{"compound": "NaTl₃Se₄", "space_group": "P2/c", "method": "DFT-HSE06", "calculated band-gap energy [eV]": 0.00}
{"compound": "Sc₁₁Os₄", "space_group": "Fm-3m", "method": "DFT-r2SCAN", "formation energy [eV per atom]": -0.39}
{"compound": "In₄SnS₄", "space_group": "Pa-3", "system": "(111) surface", "method": "DFT-r2SCAN", "γ_surf [J m-2]": 0.51}
{"compound": "Li₂SiO₃", "space_group": "Cmc2₁", "method": "r2SCAN+rVV10", "mean atomic volume [Å³/atom]": 9.7, "experimental value": "volume = 9.83 Å³/atom (298 K, diffraction)"}
{"compound": "Zr₂V₂C₃", "space_group": "C2/m", "system": "boron interstitial (Bᵢ)", "method": "DFT-r2SCAN", "interstitial boron binding energy [eV]": -0.24, "ΔV on adding one B atom [Å³]": 4.1, "net cell magnetic moment change ΔM for one added B atom [μB]": 0.00}
{"compound": "CuNi3O4", "space_group": "Cmmm", "system": "(010) surface", "method": "r2SCAN+U+rVV10", "γ_surf [J m-2]": 1.16}
{"compound": "zircon-type HoAsO₄", "method": "DFT-r2SCAN", "remark": "4f moments left out", "magnetic moment per atom [Bohr magnetons per atom]": 0.00}
{"compound": "CdAlSbTe", "space_group": "R3m", "system": "(11-20) surface", "method": "DFT-r2SCAN", "remark": "on (11−20), next to Al and Sb", "energy barrier for dissociating gaseous H₂ on the surface (r²SCAN) [eV]": 0.991, "final-state energy for H₂ dissociation onto adjacent sites (r2SCAN) [eV]": 0.23, "transition-state energy E_TS for dissociative adsorption of H₂ (r²SCAN) [eV]": 0.99}
{"compound": "InAlSb2", "space_group": "P-4m2", "system": "(112) surface", "method": "RPBE", "DFT-RPBE adsorption energy E_ads of C [eV]": 3.86}
{"compound": "CdBe₂Se₃", "space_group": "Fdd2", "method": "G0W0 with spin-orbit coupling", "calculated band-gap energy [eV]": 3.75}
{"compound": "Nb3Cr3N", "space_group": "Fd-3m", "method": "DFT-PBEsol", "formation energy [eV per atom]": -0.46}
{"compound": "TaWTe₄", "space_group": "Pmn2₁", "method": "r2SCAN+D4", "B_0 [GPa]": 46}
{"compound": "Sc2NiSi3", "space_group": "Fmmm", "system": "(102) surface, no spin", "method": "DFT-r2SCAN", "electron work function [eV]": 4.15}
{"compound": "BaZr5O11", "space_group": "P21/c", "method": "DFT-r2SCAN", "magnetic moment per atom [Bohr magnetons per atom]": 0.00}
{"compound": "TiNb₇Si₈O₃₂", "space_group": "I-42m", "method": "DFT-HSE06", "calculated band-gap energy [eV]": 0.80}
{"compound": "Cs₃As₂Br₉", "space_group": "P-3m1", "method": "r2SCAN+rVV10", "B_0 [GPa]": 17}